First-principles data

DFT-HSE06 run on rhombohedral KRb₂ScCl₆ (space group R-3, No. 148) finished: calculated band gap Eg = 5.81 eV
DFT (LDA) run on SrRh2B2N (space group I4/mmm) finished: atomic volume = 12.1 Å³ per atom
PET-MAD-S 1.6 (machine-learned potential) run on rhombohedral ordered Mg₀.₂Hg₀.₄Zn₀.₄Te (space group R3m, No. 160) finished: lowest optical phonon frequency at Γ (imaginary shown as negative) = 19.57 1/cm
DD-RSH-CAM run on InScO3 (space group Imma) finished: calculated band gap Eg = 4.08 eV
DFT-PBEsol run on monoclinic ordered CdI₀.₅Cl₂.₅ (space group C2, No. 5) finished: formation energy per atom = -0.87 eV/atom
DFT-PBEsol run on orthorhombic ordered Hf₀.₅Ti₀.₅N (space group Pmma, No. 51), in the unit cell of HfMoN₂ finished: bulk resistivity at room temperature = 24.5 μΩ cm
rev-vdW-DF2 run on trigonal Nb₃W₂Mo₄ (space group P-3m1, No. 164) finished: atomic volume = 16.3 Å³ per atom
DFT-r2SCAN run on monoclinic Ga₂SeTeS (space group Cc, No. 9) finished: density = 4.753 g/cc, avg. NN distance rNN = 2.403 angstrom, lattice constant a = 6.985 angstrom, b-axis length = 11.71 angstrom, length of lattice vector c = 6.948 angstrom, β (conventional cell) = 111.6 degrees
DFT-PBEsol run on orthorhombic Sc₂Se₂Te (space group Immm, No. 71) finished: calculated Eg^dir = 1.086 eV
TASK run on triclinic ordered Mg₀.₅Cd₀.₅SnPAs (space group P1, No. 1) finished: calculated Eg^dir = 1.538 eV
DFT-HSE06 run on orthorhombic ScW₂B₄ (space group Immm, No. 71) (remark: without LO-TO splitting) finished: maximum zone-center phonon frequency (no LO-TO splitting) = 752 1/cm
TPSS run on orthorhombic Ti₃MoW₂Ge₂Si (space group Amm2, No. 38) finished: D(E) averaged from about 0.4 eV below to about 0.4 eV above EF = 0.742 states/eV per atom, mixing energy relative to Ti₃Mo₃Ge₂Si and Ti₃W₃Ge₂Si in the P-62m structure = -0.960 meV/atom
DFT-PBEsol run on orthorhombic Fe₃NiB₂ (space group Fmm2, No. 42) (remark: without LO-TO splitting) finished: maximum zone-center phonon frequency (no LO-TO splitting) = 562 1/cm
AM05 run on cubic BeSiB (space group F-43m, No. 216) finished: formation energy per atom = 0.31 eV/atom
DFT-r2SCAN run on α-CdP₂, -0.5% strain applied along the [010] axis finished: lattice constant a = 9.949 angstrom, b-axis length = 5.405 angstrom, length of lattice vector c = 5.210 angstrom, density = 4.134 g/cc, avg. NN distance rNN = 2.299 angstrom, shortest center-to-vertex distance in the Cd coordination polyhedron = 2.552 angstrom [experiment: CdP2 (Pna21): a = 9.9, b = 5.408, c = 5.171 Å (diffraction, on the paper's own axes); unstrained CdP2 (α, Pna21): density = 4.19 g/cm³ (single crystal, directly measured density)]
SevenNet-0 (machine-learned potential) run on rhombohedral SrAg₂Ga (space group R-3m, No. 166), -1.6% strain applied along the [1-100] axis finished: lowest optical phonon frequency at Γ (imaginary shown as negative) = 56.27 1/cm